- HfO2 (P42/nmc), -1.5% biaxial strain in the (110) plane: B1WC calculated minimum direct energy gap 6.134 eV [expt.: unstrained HfO2 (monoclinic, P21/c): smallest direct gap 5.61 eV (powder, 300 K, diffuse reflectance)]
- GaCsSe2 (C2/c), pressure: 0.5 GPa: DFT-LDA calculated minimum direct energy gap 2.527 eV
- Pb2CsF5 (I4/mmm): v2-sregTM calculated minimum direct energy gap 3.740 eV
- AlAgSe2 (P-4m2): B3PW91 calculated minimum direct energy gap 2.003 eV [expt.: AlAgSe2 (chalcopyrite, I-42d): band gap 2.55 eV]
- SnYCsCl6 (P312), (0001) biaxial strain, ε = -1.5%: DD-RSH-CAM calculated minimum direct energy gap 6.577 eV
- TiO2 (Pca21), using the HfO2 cell parameters: r2SCAN meta-GGA calculated minimum direct energy gap 2.432 eV [expt.: unstrained TiO2 (anatase, I41/amd): smallest direct gap 3.5 eV]
- 1T-TiS2 (P-3m1), sheared by +1.2% between the [1-100] and [11-20] axes: HISS calculated minimum direct energy gap 1.481 eV
- Zn3SSeTe (Cm): HSE06 hybrid DFT calculated minimum direct energy gap 2.131 eV